Calculated properties

Crystal; Space group; Theory; Formation energy [eV/atom]; lab value
AgTe₂I; P2₁/c, #14; r2SCAN+D3; -0.14; -
MoReCl₇; P2₁/c, #14; r2SCAN+U+rVV10; -1.00; -
Y₃Cu₂Zn₂P₅; R3m, #160; r²SCAN; -1.07; -
VSiO₄; I4₁md, #109; r2SCAN+U; -2.70; -
Cs₂CaCl₄; Cmcm, #63; r2SCAN+rVV10; -2.57; -
HoOF; P63mc; r2SCAN+rVV10; -4.13; HoOF (R-3m): formation enthalpy -1220 kJ/mol, or -4.21 eV/atom (powder, 298 K, oxide melt drop solution calorimetry)
FeO (iron(II) oxide); I4₁/acd, #142; r2SCAN+U; -1.43; FeO (Fm-3m): formation enthalpy -272 kJ/mol (powder, tabulated thermochemical value)
half-Heusler SmNiBi; -; r²SCAN; -0.77; -